{"formula": "AgAlSe2", "sg": "P3m1", "xc": "r²SCAN", "volume [Å³/atom]": 21.4, "experiment": "AgAlSe2 (I-42d): volume = 23.83 Å³/atom (diffraction)"}
{"formula": "Cu2GaAlO4", "sg": "P-3m1", "xc": "r²SCAN", "lattice constant a [Å]": 2.908, "lattice constant c [Å]": 11.40, "density [g/cm³]": 5.724, "mean distance to the nearest neighbour [Å]": 1.882, "shortest distance from O to its first shell of neighbours [Å]": 1.859, "longest distance from O to its first shell of neighbours [Å]": 1.972}
{"formula": "MgYAu2Cd2", "sg": "#164", "case": "+1% isotropic strain within the (0001) plane", "xc": "PET-MAD-S 1.6 (machine-learned potential)", "volume [Å³/atom]": 21.3}
{"formula": "Mo2Ru4AgAl", "sg": "#166", "case": "at the lattice parameters of Mo2Ru4CuAl", "xc": "r²SCAN", "resistivity from phonons at 300 K (in the basal plane) [μΩ cm]": 55.62, "resistivity from phonons at 300 K (along c) [μΩ cm]": 37.60, "electron-phonon coupling constant λ": 0.249, "electrons' mean free path at 300 K [nm]": 10.67}
{"formula": "La2NbAsO8", "sg": "#119", "xc": "MS-PBEl", "volume [Å³/atom]": 16.1}
{"formula": "Sn2GeSe3", "sg": "#156", "case": "+0.8% isotropic strain within the (11-20) plane", "xc": "LDA", "energy relative to the unstrained cell [meV/atom]": 0.936, "mean in-plane stress, positive in tension [GPa]": 0.771}
{"formula": "BeCd2Zn5S8", "sg": "#160", "xc": "PBEsol", "remark": "without LO-TO splitting", "highest zone-center phonon frequency [cm-1]": 604}
{"formula": "Ba2H3Br", "sg": "#164", "xc": "r²SCAN", "formation energy [eV/atom]": -1.19}
{"formula": "Pd2AuAl3", "sg": "#123", "xc": "HSE06", "remark": "without LO-TO splitting", "highest zone-center phonon frequency [cm-1]": 315}
{"formula": "Na2Pb2S3", "sg": "#12", "case": "uniaxially strained by +1.5% along [001]", "xc": "PBEsol", "energy relative to the unstrained cell [meV/atom]": 0.549, "uniaxial stress, positive in tension [GPa]": 0.419}
{"formula": "Pb3Si", "sg": "#51", "xc": "r²SCAN", "formation energy [eV/atom]": 0.32}
{"formula": "Au3Ag", "sg": "#25", "case": "at 4.5 GPa", "xc": "PBEsol", "remark": "without LO-TO splitting", "highest zone-center phonon frequency [cm-1]": 171}
{"formula": "Tl2PdHgBr6", "sg": "#12", "case": "at the lattice parameters of Tl2PdHgCl6", "xc": "PBEsol", "calculated smallest direct gap [eV]": 1.063}
{"formula": "MnGaSn", "sg": "#107", "case": "+0.5% isotropic strain within the (001) plane", "xc": "HSE06", "net magnetic moment [μB/atom]": 0.00}
{"formula": "RbNa2Ce3S6", "sg": "#12", "xc": "PET-OMat-S (machine-learned potential)", "transverse speed of sound in a polycrystal [km/s]": 2.355, "elastic Debye temperature [K]": 258.9}
{"formula": "Y6WO12", "sg": "#148", "xc": "HSE06", "calculated band gap [eV]": 4.56}
{"formula": "Sc2Co4BCSi2", "sg": "#38", "xc": "PET-OMat-S (machine-learned potential)", "lowest optical phonon at the zone centre (negative if imaginary) [cm⁻¹]": 135.7}
{"formula": "gold(III) phosphate (AuPO4)", "sg": "#15", "xc": "PBEsol", "lowest optical phonon at the zone centre (negative if imaginary) [cm⁻¹]": 95.30, "mean lattice thermal conductivity at 300 K [W/(m K)]": 12.76, "mean lattice thermal conductivity at 300 K with a single isotope of each element [W/(m K)]": 12.77}
{"formula": "zincblende aluminum phosphide", "sg": "#216", "xc": "r²SCAN", "formation energy [eV/atom]": -0.75, "experiment": "formation enthalpy = -167 kJ/mol, or -0.865 eV/atom (zinc blende, 298 K)"}
{"formula": "V2W3", "sg": "#166", "xc": "r²SCAN", "resistivity from phonons at 300 K (in the basal plane) [μΩ cm]": 5.963, "resistivity from phonons at 300 K (along c) [μΩ cm]": 6.980, "electron-phonon coupling constant λ": 0.201, "electrons' mean free path at 300 K [nm]": 16.73}
{"formula": "β-Ga2O3", "sg": "C2/m", "case": "-1.5% biaxial strain in the (010) plane", "xc": "PET-OMAD-S (machine-learned potential)", "volume [Å³/atom]": 10.4, "experiment": "unstrained Ga2O3 (C2/m): volume = 10.44 Å³/atom (273 K, diffraction)"}
{"formula": "CdTl4P4S", "sg": "R3m", "xc": "r²SCAN", "remark": "without LO-TO splitting", "highest zone-center phonon frequency [cm-1]": 307}
{"formula": "TiPtS3Se", "sg": "P3m1", "xc": "rVV10", "volume [Å³/atom]": 20.4}
{"formula": "ScCdNi4", "sg": "#216", "case": "uniaxially strained by -1% along [001]", "xc": "HSE06", "calculated band gap [eV]": 0.00}